Simulation summary

At the PBE level, Mn2ZnAs2 (#164) shows a formation enthalpy of 0.03 eV/atom.
According to r2SCAN, Co2VGa (Fm-3m) has a formation enthalpy of -0.32 eV/atom. Experimentally, Co2VGa (Fm-3m) has a formation enthalpy of -113 kJ/mol (at 298 K, by direct synthesis calorimetry).
According to HSE06, Sr(OH)2 (#62) has a formation enthalpy of -1.89 eV/atom. Measurements on it find a formation enthalpy of -959.4 kJ/mol (298 K).
According to vdW-DF2, rock-salt LaP has a formation enthalpy of -1.70 eV/atom. Measurements on LaP (Fm-3m) find a formation enthalpy of -72.2 kcal/mol (NaCl type).
According to PBE0, NbN (Fm-3m) has a formation enthalpy of -1.02 eV/atom. In the lab, NbN (phase not stated) shows a formation enthalpy of -59 kcal/mol (298 K).
At the PBE level, HoNiSb (#216) shows a formation enthalpy of -0.90 eV/atom.
According to r²SCAN0, RuIn3 (#136) has a formation enthalpy of -0.41 eV/atom.
At the HSE06 level, MnP-type IrSi (Pnma) shows a formation enthalpy of -0.85 eV/atom. Experimentally, it has a formation enthalpy of -133.89 kJ/mol.
According to revTPSS, FeCr2O4 (#227) has a formation enthalpy of -1.74 eV/atom. When it is measured, the formation enthalpy is -1446 kJ/mol (298 K).
At the LAK level, minium (Pb3O4) shows a formation enthalpy of -1.21 eV/atom. Experimentally, it has a formation enthalpy of -734.7 kJ/mol, or -1.088 eV/atom (tetragonal, 298 K).
At the HSE06 level, Heusler Mn2VGa (#225) shows a formation enthalpy of -0.35 eV/atom.
At the RPBE level, T′-Nd2CuO4 shows a formation enthalpy of -2.38 eV/atom.
According to LDA, tetragonal KN3 has a formation enthalpy of -0.40 eV/atom. When it is measured, the formation enthalpy is -1.4 kJ/mol (298 K).
According to vdW-DF-cx, BaCuSF (P4/nmm) has a formation enthalpy of -2.15 eV/atom.
At the r²SCAN+D3 level, YInO3 (P63cm) shows a formation enthalpy of -2.90 eV/atom.
According to MS2, RbPb2Br5 (#140) has a formation enthalpy of -1.15 eV/atom.